Calculated properties

Within PET-OMat-S (machine-learned potential), CaSc2O4 in Pnma is found to have a V/N of 12.0 Å³/atom. Experimentally, it has a volume of 11.80 Å³/atom (diffraction).